At the r2SCAN level, MgCd₂Se₂Te (space group Immm, No. 71) shows a ΔH_f of -0.8 eV/atom. At the HSE06 level, Nb3Ru4Al (space group Cmmm) (remark: doubtful: it includes the strain energy of another functional's geometry) shows a ΔH_f of -0.6 eV/atom. At the rSCAN level, PdPtSb (space group F-43m) shows a ΔH_f of -0.3 eV/atom. According to PBEsol, HfSi₃C₄ (space group Amm2, No. 38) has a ΔH_f of 0.0 eV/atom. At the r2SCAN level, Ag3HfF7 (space group Cm) shows a ΔH_f of -2.5 eV/atom. According to PET-OMat-S (machine-learned potential), Au₃Sc₂Y (space group P4/mmm, No. 123) has a ΔH_f of -0.8 eV/atom. At the PBEsol level, Al₂RhBa (space group R3̄m, No. 166) shows a ΔH_f of -0.5 eV/atom. At the LDA level, Ca2WS5 (space group C2) (remark: doubtful: it includes the strain energy of another functional's geometry) shows a ΔH_f of -1.2 eV/atom. According to PBEsol, Pb₃Mn₂Se₂Te₃ (space group R3m, No. 160) (remark: not the ground state) has a ΔH_f of -0.2 eV/atom. At the PBEsol level, Ta2Si3C5 (space group P3m1) shows a ΔH_f of 0.0 eV/atom. According to AM05, Y3CuAl3Ge2 (space group P-62m) has a ΔH_f of -0.7 eV/atom. According to r2SCAN, ZnAgMg₂Ba (space group I4mm, No. 107) has a ΔH_f of -0.2 eV/atom. At the HSE06+D3(BJ) level, BiIn₂SbSe₄Te₂ (space group Cm, No. 8) shows a ΔH_f of -0.4 eV/atom. According to MS0, PtV₃Hf₂ (space group R3̄m, No. 166) (remark: doubtful: it includes the strain energy of another functional's geometry) has a ΔH_f of -0.5 eV/atom. According to HSE06, Zn₃MgS₄ (space group P4̄3m, No. 215) has a ΔH_f of -1.1 eV/atom. According to AM05, Cs₂Te (space group Fm3̄m, No. 225) has a ΔH_f of -1.0 eV/atom. Experiment gives Cs2Te (Pnma) a formation enthalpy of -363 kJ/mol (at 298.15 K, by solution calorimetry). At the PET-OMAD-S (machine-learned potential) level, SnCd₃SeTe₃ (space group R3m, No. 160) shows a ΔH_f of -0.3 eV/atom. According to PBEsol, GaIn₃ScN₅ (space group R3m, No. 160) has a ΔH_f of -0.4 eV/atom. At the r2SCAN level, InRhTi₄ (space group P4/mmm, No. 123) shows a ΔH_f of -0.4 eV/atom. According to MACE-MPA-0 (machine-learned potential), CuLaN (space group P4₂/mmc, No. 131) has a ΔH_f of -0.7 eV/atom. According to r2SCAN+D3(BJ), SrBi2O4 (space group C2/m) has a ΔH_f of -1.9 eV/atom. According to r2SCAN+D3(BJ), CuLa₃O₆ (space group P2/m, No. 10) (remark: doubtful: it includes the strain energy of another functional's geometry) has a ΔH_f of -3.0 eV/atom. At the PBEsol level, Sr2LuAsO6 (space group C2/m) shows a ΔH_f of -2.7 eV/atom. According to r2SCAN, MoCaB₄ (space group P6/mmm, No. 191) has a ΔH_f of -0.4 eV/atom. According to r2SCAN, Ru₂SrAs₂ (space group I4/mmm, No. 139) has a ΔH_f of -0.8 eV/atom. According to PET-OMat-S (machine-learned potential), Cu₇Rh (space group Fm3̄m, No. 225) has a ΔH_f of 0.0 eV/atom. According to LDA, GaIn₅N₆ (space group P2/m, No. 10) has a ΔH_f of 0.0 eV/atom. According to rVV10, Ga₄Se₃Te₃ (space group Cm, No. 8) (remark: doubtful: it relaxed to a cell whose proportions differ from the given one's by over 8%) has a ΔH_f of -0.3 eV/atom. According to PBEsol, TiPdCoGa (space group F-43m) has a ΔH_f of -0.5 eV/atom. According to MACE-MPA-0 (machine-learned potential), NiPd₂Ge₄ (space group R3̄m, No. 166) has a ΔH_f of -0.3 eV/atom. According to PBEsol, Sr2Zn (space group I4/mcm) has a ΔH_f of -0.1 eV/atom. At the PBEsol level, TiZrO₄ (space group I4̄m2, No. 119) shows a ΔH_f of -3.3 eV/atom. In experiments on TiZrO4 (alloy, Pbcn), the formation enthalpy is -2024 kJ/mol, or -3.497 eV/atom (298 K, oxide-melt solution calorimetry).